Compound; Space group; Case; Theory; Remark; Calculated band gap [eV]; experimental value
ordered NbS1.5Te0.5; No. 44; -; LDA; -; 0.00; -
BaFCl; No. 129; (001) biaxial strain, ε = +1.5%; HSE06@PBE; -; 6.89; -
PbBr2; No. 64; (001) in-plane biaxial strain of +1%, no out-of-plane cell relaxation; LDA; -; 2.23; unstrained PbBr2 (Pnma): optical gap 3.97 eV (8 K, polarized reflectance)
ordered Hf0.25Zr0.75O2; No. 115; -; GW (G0W0 from PBE); -; 5.66; -
ordered In0.5Al1.5O3; No. 146; (0001) biaxial strain, ε = +2.4%; HSE06@PBE; -; 5.01; -
InGa3B4O12; R32; -0.8% biaxial strain in the (0001) plane; LDA; -; 2.19; -
AlAs; -; -; HSE06; -; 2.09; band gap 2.13 eV (zincblende, 300 K, indirect)
Fe2In2CSe; No. 99; (001) biaxial strain, ε = -1.6%; PBEsol; -; 0.00; -
TaScO4; No. 36; -; LAK; -; 4.12; -
NbTaLi2O6; No. 148; -; PBE; -; 2.89; -
Al2BiScO6; No. 146; uniaxially strained by -0.8% along [1-100]; GLLB-SC; -; 5.17; -
Sn2Nb; No. 70; uniaxially strained by -1.2% along [001]; LDA; -; 0.00; unstrained Sn2Nb (Fddd): band gap 0 eV (a metal, no gap)
Al2GaIn2Sb5; No. 160; uniaxially strained by -0.5% along [1-100]; PBE; doubtful: the gap is so narrow that the bands may be crossed or inverted; 0.02; -
InGaAlAs3; Cm; -; PBEsol; -; 0.53; -
Te; No. 221; uniaxially strained by -2% along [110]; WC+SOC; -; 0.00; unstrained Te (trigonal): band gap 0.33 eV (300 K, direct)
Ga3AlO6; Cm; -; PBE; -; 2.48; Al0.5Ga1.5O3 (alloy, monoclinic beta, C2/m): band gap 5.15 eV (film, XPS energy loss onset)
AlB3P4; Pmm2; -; PBE+D4; -; 0.30; -
Mg2Cd2S3Se; Cmmm; -; r²SCAN; -; 0.49; -
Al3Rh; No. 221; uniaxially strained by +1% along [111]; revTPSS; -; 0.00; -
ZrCo3B2; P6/mmm; -; AM05; -; 0.00; -
WHf; No. 123; at the lattice parameters of TiW; AM05; -; 0.00; -
MnAlF5; Cmcm; no spin; LDA; -; 0.00; -
GeSiO4; I-4; -0.75% biaxial strain in the (110) plane; HSE06@PBE; -; 6.35; -
InY3N4; No. 166; uniaxially strained by -0.8% along [0001]; LAK; -; 1.53; -
Sn2TeSe; Pmc21; -; HSE06; -; 0.84; -
In2GaPAs2; No. 156; -; optB88-vdW; -; 0.00; -
BiTlSe2; No. 166; -; PBEsol0; -; 1.07; -
Cu2MgO3; No. 156; -; PBE; -; 0.00; Cu2MgO3 (Pmmn): band gap 1.0 eV
Ag3Cl2Br; P-6m2; on the lattice of Na3Cl2Br; HSE06; -; 2.08; -
ordered Cd0.5Hg0.5S; No. 115; -; HSE06@PBE; -; 1.26; -
HfSnC2O8; I-4m2; at 1.5 GPa; PBEsol; -; 3.22; -
ZrHf2O6; No. 164; -; PBE0@PBE; -; 6.25; -